DFT results

At the GGA-PBEsol level, an atomically thin sheet of CuTe₂Cl shows a lowest zone-centre optic mode frequency (negative when imaginary) of 43.13 cm-1.
According to GW (G0W0 from PBE), indium niobate [P-4m2] (at 2 GPa) has a computed VBM–CBM gap of 3.04 eV.
According to r²SCAN+SOC, Ca₃SiS [P3m1] (remark: doubtful: it includes the strain energy of another functional's geometry) has a formation enthalpy of -0.95 eV per atom.
At the GGA-PBEsol level, In4S5Se [C2] shows a hole effective mass m_h* harmonically averaged over directions of 0.654 m₀.
According to PET-MAD-S 1.6+D3(BJ) (machine-learned potential), zinc metastannate [R3m] has a volume of 11.7 A^3/atom.
At the GGA-PBE level, theta-TaN [P-6m2] (-3% biaxial strain in the (0001) plane) shows a volume of 10.3 A^3/atom. In experiments on unstrained TaN (P-6m2), the volume is 10.78 Å³/atom (diffraction).
At the GGA-PBE level, Co₅Cu [P-3m1] (+0.8% (0001) biaxial strain) shows an ε_⊥ (normal to the (0001) plane) of -0.457 %.
According to PET-OMat-S (machine-learned potential), ordered Si₂.₅Ge₀.₅P₄ [Pm] has a formation enthalpy of 0.02 eV per atom.
According to r²SCAN, iron platinum [R-3m] has a density of states within about 0.2 eV of the Fermi energy of 0.780 states/eV per atom, a mean carrier speed at the Fermi energy of 4.596 10⁵ m/s, a DOS spin polarization near E_F of -57.76 % and a maximum site-projected spin moment of 3.124 μ_B. As measured, FePt (chemically ordered) has an ordered moment of 2.8 μB (for Fe, neutron diffraction).
According to GGA-PBEsol, RbZrBr3 [P63/mmc] (+3% shear strain between [1-100] and [11-20]) has a mean NN distance of 2.919 Å, a shortest Br–neighbor distance in the first coordination shell of 2.757 Å and a maximum distance from Br to its first-shell neighbors of 2.772 Å.
At the PBE+U level, LiBiCr₂O₆ [Cmm2] shows a computed lowest unoccupied minus highest occupied band energy on the Brillouin-zone sampling grid (can exceed the band gap, 0 if smaller than 0.1 eV) of 0.47 eV.
According to GGA-PBEsol, laffittite (AgHgAsS₃) (-1.5% (001) biaxial strain) has a total energy per atom referenced to zero strain of 2.554 meV atom⁻¹ and an avg. in-plane stress (+ = tension) of -1.206 GPa.
At the SCAN level, In₂Ga₂PAs₃ [Pm] (remark: doubtful: it includes the strain energy of another functional's geometry) shows a formation enthalpy of -0.33 eV per atom.
According to PBE+U, Zn₂Cr₂Ti₂O₉ [P-3c1] has a volume of 10.5 A^3/atom.
At the GGA-PBEsol level, Nb₃Si₅C₄Ge₄ [Pm] shows a density of states within about 0.4 eV of the Fermi energy of 0.338 states/eV per atom.
At the GGA-PBEsol level, phenacite-type germanium nitride (uniaxially strained by +1.5% along [0001]) shows a volume of 12.7 A^3/atom.
At the rigid-ion Morse (force field) level, ordered Si₀.₇₅Ge₀.₂₅O₂ [Pmmm] shows a volume of 8.6 A^3/atom.
According to GGA-PBEsol, ordered Mg₀.₅Hg₀.₅Te [P4/mmm] has an elastic stiffness coefficient c33 of 94.89 GPa, an elastic stiffness coefficient c44 of 17.09 GPa, a ν_VRH of 0.315, a longitudinal sound speed in the polycrystalline material of 3.389 km/s, a polycrystalline transverse sound velocity of 1.761 km/s and a Debye temperature from elastic wave velocities of 196.4 K.
At the MACE-MPA-0 (machine-learned potential) level, Hf₄WC₅ [R-3m] (remark: without LO-TO splitting) shows a highest optical phonon frequency at Γ of 685 cm-1.
According to GGA-PBEsol, RuAl [P-6m2] has a lowest zone-centre optic mode frequency (negative when imaginary) of 232.8 cm-1.
According to GGA-PBEsol, FeCoPtNi [Pmmm] has a formation enthalpy of -0.13 eV per atom.
According to GGA-PBE, a sheet of SnSe2 (+2.4% biaxial strain in its plane) has a mean NN distance of 2.772 Å, a thickness t measured between outermost atomic centres of 3.132 Å, a shortest Sn–neighbor distance in the first coordination shell of 2.772 Å and a maximum distance from Sn to its first-shell neighbors of 2.772 Å.
At the MACE-MPA-0+D3(BJ) (machine-learned potential) level, MoSSe [P-3m1] (-3% biaxial strain in the (0001) plane) shows a total energy per atom referenced to zero strain of 32.98 meV atom⁻¹ and an avg. in-plane stress (+ = tension) of -9.767 GPa.
At the optB88-vdW level, SiSn [P63mc] (+1% biaxial strain in the (0001) plane, other dimensions held) (remark: without LO-TO splitting) shows a highest optical phonon frequency at Γ of 330 cm-1.